Q: What does LDA give for PtGa intermetallic (No. 194)?
A: The volume is 16 Å³/atom.

Q: What does HSE06 give for LiCuIn2Te3Se (No. 8)?
A: The volume is 30 Å³/atom.

Task: estimate the PBEsol result for AgZn2AlSe2S2 (No. 42).
Answer: volume 22 Å³/atom

Q: What does SevenNet-0 (machine-learned potential) give for ordered W0.6Mo0.4C (No. 187)?
A: The volume is 11 Å³/atom.

Task: estimate the MACE-MPA-0 (machine-learned potential) result for Ag2In3 intermetallic (No. 164).
Answer: volume 24 Å³/atom

Task: estimate the HSE12s result for L12 MnNi3 (Pm-3m) (-0.8% biaxial strain in the (001) plane).
Answer: volume 13 Å³/atom
As measured, unstrained MnNi3 (Pm-3m) has a volume of 11.60 Å³/atom (diffraction).

Q: What does MS-B86bl give for BaSrLuAsO6 (No. 216)?
A: The volume is 13 Å³/atom.

Q: What does PBEsol give for A15 V3Ir (+3% uniaxial strain along [001])?
A: The volume is 13 Å³/atom.
As measured, unstrained V3Ir (Pm-3n) has a volume of 13.70 Å³/atom (diffraction).